Computed values

We ran r2SCAN+rVV10 on Ba3ScBi3 (Cmce) and found that its volume is 42.2 Å³/atom.
We ran r2SCAN+rVV10 on SnMoO4F2 (P-1) (no spin) and found that its volume is 13.1 Å³/atom.
When As1 Cs1 S5 Se1 (Pmn2<sub>1</sub>) is calculated with r2SCAN+rVV10, the volume is 29.4 Å³/atom.
We ran r²SCAN on Ga9 Mn2 (P2<sub>1</sub>/c) and found that its volume is 16.9 Å³/atom.
We ran HSE06 on N3 Sc1 W1 (R3c) and found that its volume is 11.5 Å³/atom.
We ran r²SCAN on Fe4CoAs4 (Cm) and found that its volume is 14.7 Å³/atom.
When K1 N5 Ti4 (R-3m) is calculated with r²SCAN, the volume is 10.8 Å³/atom.
We ran r²SCAN on MoGe2 (P6222) and found that its volume is 15.0 Å³/atom. Measurements on MoGe2 (Pnma) find a volume of 15.65 Å³/atom (diffraction).
When Cl2 F2 O14 Th2 Y4 Zr3 (P-3m1) is calculated with r2SCAN+rVV10, the volume is 14.1 Å³/atom.
We ran r2SCAN+rVV10 on K1 P2 Si3 (C2/m) and found that its volume is 22.1 Å³/atom.
We ran r²SCAN on Ir1 Ni1 Sb1 (P6<sub>3</sub>/mmc) and found that its volume is 14.9 Å³/atom.
When BaLaPdGe (Pmmn) is calculated with r2SCAN+rVV10, the volume is 28.9 Å³/atom.